Calculated properties

formula & space group & system & method & result & lab value \\
\hline
hexagonal Fe₂P & - & - & DFT (PBEsol) & volume 10.7 Å³ per atom & volume 11.46 Å³/atom (diffraction) \\
ordered W₀.₂Mo₀.₈ & No. 87 & biaxially strained by +1.5% in the (100) plane & EAM (force field) & volume 16.0 Å³ per atom & - \\
potassium silver cobalt oxide KAg₂CoO₃ & No. 62 & - & PBE+U & formation energy -0.87 eV per atom & - \\
MnFeNi2 & P4/mmm & -1% biaxial strain in the (001) plane & DFT (PBE) & net magnetic moment 0.00 μB per atom & - \\
ordered ZnS₀.₅Se₀.₅ & No. 156 & biaxially strained by +2% in the (0001) plane & DFT (PBEsol) & strain normal to the (0001) plane -1.252 % & - \\
Sn₂W₂SeTe₇ & No. 6 & - & optB88-vdW & volume 30.6 Å³ per atom & - \\
Ga₂NAs & No. 156 & biaxially strained by +1% in the (101̄0) plane & DFT (PBEsol) & density of states within about 0.2 eV of the Fermi level 0.146 states/eV per atom; energy relative to the unstrained cell 1.963 meV/atom; mean in-plane stress, positive in tension 1.845 GPa & - \\
scandium yttrium indium oxide Sc₂YInO₆ & No. 146 & biaxially strained by +1.5% in the (0001) plane & GLLB-SC & computed smallest direct gap 6.214 eV & - \\
Ge₃C & No. 186 & +2.25% (0001) biaxial strain, out-of-plane dimension fixed & DFT (PBE) & computed band gap 0.00 eV & - \\
potassium lanthanum hafnium selenide KLaHf₂Se₆ & No. 123 & - & r2SCAN meta-GGA & computed smallest direct gap 0.924 eV & - \\
MnYGe₂O₇ & No. 67 & - & PBE+U & net magnetic moment 0.00 μB per atom & - \\
Co-Pt-Pd compound Co₇PtPd₆ & No. 123 & under 12 GPa & vdW-DF2 & density of states within about 0.4 eV of the Fermi level 1.125 states/eV per atom; spin polarisation near the Fermi level -72.76 %; largest spin moment on one atom 1.784 μB & - \\